Simulation summary

crystal	space group	system	expt.	method	remark	result
Na2Mn2AsBi	No. 99	-	-	DFT-r2SCAN	-	net magnetic moment μ 1.42 μ_B/atom
SnSiGe2	P31m	-3% biaxial strain in the (0001) plane	-	DFT-PBEsol	-	unit cell dimension a 6.903 Å; unit-cell parameter c 6.878 Å; density ρ 5.126 g cm⁻³; mean nearest-neighbour distance 2.425 Å; minimum distance from Si to its nearest neighbors 2.387 Å; longest Si bond length in the first coordination shell 2.507 Å
FePt	No. 166	-	FePt (P4/mmm): formation enthalpy -45.9 kJ/mol, or -0.238 eV per atom (give or take 0.02)	DFT-PBE	-	E_f -0.12 eV per atom
CoNiGeSi	No. 6	(001) plane strained biaxially by +2%, remaining dimensions unchanged	-	DFT (LDA)	-	DOS within ~0.4 eV of E_F 0.404 states/eV per atom; elastic strain energy 12.77 meV atom⁻¹; average of the two in-plane principal stresses (tension taken as positive) 8.148 GPa
RhAl	R-3m	-	RhAl (Pm-3m): density 8.1 g/cm³ (X-ray)	DFT-PBE	-	density ρ 7.565 g cm⁻³; mean nearest-neighbour distance 2.587 Å; unit cell dimension a 2.884 Å; unit-cell parameter c 11.88 Å; smallest separation between any rhodium atom and another atom 2.587 Å
Bi2Sb2S3Se3	No. 160	at a pressure of 4 GPa	-	r2SCAN+D3(BJ)	-	average volume per atom 24.4 Å³/atom
LaTaO4	No. 115	-	LaTaO4 (Cmc21): volume 13.63 Å³/atom (diffraction)	DFT (LDA)	-	average volume per atom 12.0 Å³/atom
VSe2	No. 164	-	bulk modulus 46.5 GPa (1T trigonal, 300 K, high-pressure powder x-ray diffraction)	DFT (LDA)	not the ground state	compression modulus 50 GPa
Heusler LiAg2In	-	-	-	RPBE	-	DOS within ~0.2 eV of E_F 0.270 states/eV per atom; mean magnitude of the group velocity on the Fermi surface 12.68 10⁵ m/s
greenockite (CdS)	-	-	hole mass 0.8 m_e (wurtzite)	PBE+D3	-	hole eff. mass (directional harmonic avg.) 0.327 m₀
SrTlMnO4	No. 19	-	-	PBE+U	-	computed lowest unoccupied minus highest occupied band energy on the Brillouin-zone sampling grid (can exceed the band gap, 0 if smaller than 0.1 eV) 1.50 eV
In3AlP2As2	No. 8	+1.5% (100) biaxial strain	-	HSE06@PBE	-	computed min. direct gap 1.185 eV
HfNiGe	F-43m	on the lattice of HfNiSn	-	WC	-	net magnetic moment μ 0.00 μ_B/atom
ZnNb2Se6	No. 136	-	-	DFT-PBE	-	average volume per atom 23.9 Å³/atom
ScInO3	No. 194	-	-	DFT-PBEsol	-	average volume per atom 12.8 Å³/atom
MnFe3Ge8	C222	-2% uniaxial strain along [010]	-	DFT (LDA)	-	DOS within ~0.4 eV of E_F 0.610 states/eV per atom; spin polarization around the Fermi energy -22.36 %; largest local spin magnetic moment μ_spin 1.104 μ_B; elastic strain energy 4.447 meV atom⁻¹; axial stress under uniaxial loading (tensile positive) -5.278 GPa
PbSiO3	No. 221	fixed PbGeO3 cell	unstrained PbSiO3 (amorphous): Young's modulus 44.08 GPa	vdW-DF2	-	Hill-averaged shear modulus G_H 47.16 GPa; E_VRH 114.9 GPa; elastic constant C11 76.44 GPa; elastic constant C12 63.58 GPa; elastic constant C44 128.0 GPa; VRH Poisson's ratio 0.218
Sn2ScTaO6	No. 123	-	-	DFT (LDA)	-	softest optical mode frequency at q = 0 (negative if unstable) -202.4 1/cm; average ε_∞ 7.933
Nb3W4Mo	No. 35	-2% (001) biaxial strain	-	vdW-DF	-	average volume per atom 16.9 Å³/atom
Ca3In	No. 225	-	-	DFT-PBE	without LO-TO splitting	highest optical phonon frequency at Γ 180 1/cm
InBAsSb	No. 160	at a pressure of 3 GPa	-	DFT-PBEsol	-	average volume per atom 19.9 Å³/atom
Au	-	-	-	revPBE	-	DOS within ~0.2 eV of E_F 0.286 states/eV per atom; mean magnitude of the group velocity on the Fermi surface 13.61 10⁵ m/s
CoNi4Si10	No. 166	uniaxially strained by -0.75% along [0001]	-	DFT (LDA)	-	DOS within ~0.4 eV of E_F 0.219 states/eV per atom; elastic strain energy 0.537 meV atom⁻¹; axial stress under uniaxial loading (tensile positive) -1.976 GPa
In3Al3PAs5	No. 156	-	-	DFT (LDA)	-	conduction-band effective mass 0.05 m₀